trigonal CuInSSe (11-20) (P3m1), thickness t = 4.0 Å by PBEsol → computed smallest direct gap 1.075 eV [experiment: bulk CuInSSe (alloy, I-42d): band gap = 1.2 eV]
tetragonal Li5LaSi4 (P4/m) by MACE-MPA-0 (machine-learned potential) → highest zone-centre vibration of the computed cell 420.0 cm⁻¹